DFT results

## ordered W0.25Mo0.75S2 (P-6m2, hexagonal)
SCAN results
theoretical band gap: 0.89 eV

## BaSrHf2O6 (Amm2, orthorhombic)
HSE06 hybrid DFT results
theoretical band gap: 4.42 eV

## wurtzite GaP (P63mc, hexagonal), +1.6% biaxial strain in (10-10), no Poisson relaxation
GW (G0W0 from PBE) results
theoretical band gap: 1.92 eV
observed: GaP (P63mc): band gap 2.19 eV (nanostructure, film, 10 K, photoluminescence excitation)

## LaCu2 (P6/mmm, hexagonal), at a pressure of 4.5 GPa
LAK results
theoretical band gap: 0.00 eV

## Li2TaNbO6 (R-3, rhombohedral), +4.5% [0001] uniaxial strain
HSE06@PBE results
theoretical band gap: 4.56 eV

## ordered AlP0.5Sb0.5 (P3m1, trigonal)
HSE06 hybrid DFT results
theoretical band gap: 0.94 eV

## TiPtS2Se2, free-standing 2D crystal
GGA-PBEsol results
theoretical band gap: 0.53 eV

## WP2 (C2/m, monoclinic), -0.8% [010] uniaxial strain
SCAN results
theoretical band gap: 0.00 eV
observed: unstrained WP2 (Cmc21): band gap 0 eV (a metal, no gap)

## Mn5FeGe2 (Amm2, orthorhombic), under +4.5% shear between [100] and [010]
GGA-PBEsol results
theoretical band gap: 0.00 eV

## B2NP (P3m1, trigonal), +0.5% [1-100] uniaxial strain
B3PW91 results
theoretical band gap: 1.61 eV

## Mg2CdZnS4 (Pm, monoclinic), cell parameters taken from Mg2CdZnSe4
r2SCAN meta-GGA results
theoretical band gap: 2.30 eV

## BiIr2NbS8 (Pmn21, orthorhombic), (001)-plane biaxial strain: +1%
PBE0 results
remark: doubtful: the step to a band edge, which was taken from another method's bands, may not hold here
theoretical band gap: 1.38 eV